Compound	Space group	Case	Method	Volume [Å³ per atom]	experiment
LaNbO4	I41/a	-1.5% uniaxial strain along [001]	r2SCAN	14.0	unstrained LaNbO4 (C2/c): volume = 13.95 Å³/atom (diffraction)
1T-palladium diselenide	P-3m1, trigonal	-	HSE06+D3(BJ)	18.6	PdSe2 (Pbca): volume = 21.20 Å³/atom (diffraction)